Simulation summary

AlGa5N2As4 (No. 8), -1.5% uniaxial strain along [001]; GGA-PBEsol; energy relative to the unstrained cell: 1.968 meV/atom; uniaxial stress, positive in tension: -2.157 GPa
IrSnSSe3 (No. 6); rVV10 (remark: without LO-TO splitting); highest zone-center phonon: 275 cm-1
C7H9NO2Se (No. 1); HSE06+D3(BJ) (remark: doubtful); electron effective mass: 2.65 m_e
ZnCd2Mg2Te5 (No. 8); LDA; hole mass (harmonic mean over directions): 0.274 m_e
Cd2CaCs2S4 (No. 12); r²SCAN; hole mass (harmonic mean over directions): 0.940 m_e; shear modulus (Hill average): 16.18 GPa; Young's modulus (Hill average): 40.93 GPa; Poisson's ratio (Hill average): 0.265; longitudinal speed of sound in a polycrystal: 3.493 km/s
Mg4ZnSe5 (R-3m); N12; onset of strong absorption (10 per μm): 2.910 eV; reflectance at 589 nm: 27.86 %; refractive index at 589 nm: 3.235; extinction coefficient at 589 nm: 0.053; refractive index at 193 nm: 2.189; extinction coefficient at 193 nm: 2.254
NbNaCs2OCl5 (No. 107); SevenNet-0 (machine-learned potential) (remark: without LO-TO splitting); highest zone-center phonon: 889 cm-1
BaMgAg2Au3 (C2); GGA-PBEsol; formation energy: -0.4 eV/atom
BiSr2SbO2S3 (No. 2), P-1 order with 80% unlike pairs; HSE06; calculated band gap: 1.8 eV
LiSbSe2 (No. 166); GGA-PBEsol; hole mass (harmonic mean over directions): 0.659 m_e; shear modulus (Hill average): 26.52 GPa; Young's modulus (Hill average): 66.10 GPa; elastic constant C11: 90.51 GPa; elastic constant C12: 27.06 GPa
GaAu2AsSe4 (No. 82); HSE06; volume: 26 Å³/atom
Cu3TeF8 (C222); r²SCAN; volume: 15 Å³/atom
NaHS (P21/m); LDA; formation energy: -0.8 eV/atom [expt.: NaHS (R-3m): formation enthalpy -0.8253 eV/atom (298.15 K)]
WNbV10 (No. 12), Immm order; BEEF-vdW (remark: doubtful: it includes the strain energy of another functional's geometry); energy relative to the C2/m order: -0.900 meV/atom
NiPt2Ti3Si3 (No. 9); GGA-PBEsol; hole mass (harmonic mean over directions): 1.004 m_e; energy relative to the Imm2 order: 0.199 meV/atom
NaGaBi (C2/m), +1.2% shear strain between [100] and [010]; HSE06; density of states within about 0.2 eV of the Fermi level: 0.042 states/eV per atom
Zn8Ag2AuCu3 (No. 6); r²SCAN (remark: doubtful: the cell's symmetry or starting geometry may have kept it from a lower structure); density of states within about 0.4 eV of the Fermi level: 0.232 states/eV per atom
delafossite CoCuO2 (No. 166); vdW-DF-cx; volume: 10 Å³/atom [expt.: volume 10.05 Å³/atom (diffraction)]
Sc2O (No. 141); MACE-MPA-0 (machine-learned potential); formation energy: -2.1 eV/atom
NiGe2SeTe2 (No. 139); r²SCAN (remark: not the ground state; doubtful); density of states within about 0.2 eV of the Fermi level: 0.529 states/eV per atom
As2SSe2 (No. 166); TM (remark: doubtful: it includes the strain energy of another functional's geometry); formation energy: -0.1 eV/atom
CrCdO6I (P-31m); GGA-PBEsol; largest spin moment on one atom: 1.328 μB; energy relative to the P312 order: 156.8 meV/atom
Bi2Au8Sb (No. 12); r²SCAN; density: 14.99 g/cm³; mean distance to the nearest neighbour: 2.825 Å; lattice constant b: 13.55 Å; lattice constant c: 5.832 Å; β of the conventional cell: 130.4 °; mean distance from the Bi site to its 10 nearest neighbours: 3.088 Å
AuK4I2Cl (No. 2); PET-OMAD-S (machine-learned potential); formation energy: -1.3 eV/atom